Computed values

| Compound | Space group | Method | Result | observed |
|---|---|---|---|---|
| Ca4Hg3Fe2O10 | R-3m | r2SCAN+U | volume 15.3 Å³/atom | - |
| Fe4Co4C | I4/mmm | DFT-r2SCAN | largest atomic moment 2.75 μB; magnetisation 2.13 T; size of the spin polarisation at Fermi level 40 %; lead of parallel spins over the best other order 325 meV per magnetic atom | - |
| KBO4H4 | I41/a, tetragonal | G0W0 with the Bethe-Salpeter equation (from r2SCAN) | energy of the lowest direct exciton by G0W0 and the Bethe-Salpeter equation 8.02 eV; calculated binding energy of the exciton that the optical gap counts 1.32 eV | - |
| MgCl2·2H2O | C2/m | DFT-HSE06 | calculated least direct gap 6.90 eV | - |
| CoVO(PO4) | C2/c | DFT-r2SCAN | net magnetic moment 0.12 μB/atom | - |
| AgIn5Se8 | P-42m | DFT-r2SCAN | volume 29.1 Å³/atom | volume = 27.86 Å³/atom (diffraction) |
| MnOHCl | P63mc, hexagonal | r2SCAN+rVV10 | volume 13.2 Å³/atom | - |
| Fe3Cu2S10 | P2/m, monoclinic | DFT-PBE | net magnetic moment 0.00 μB/atom | - |
| BiSiTe3 | R-3 | DFT-HSE06 | calculated band gap 1.29 eV | band gap = 0.25 eV (infrared absorption edge) |
| Lu2O5H4 | P21, monoclinic | r2SCAN+D4 | calculated band gap 4.92 eV | - |
| CoCs4Se2I2 | Immm, orthorhombic | r2SCAN+rVV10 | calculated band gap 1.25 eV | - |
| VCl2·2H2O | Cmcm, orthorhombic | r2SCAN+rVV10 | volume 11.7 Å³/atom | - |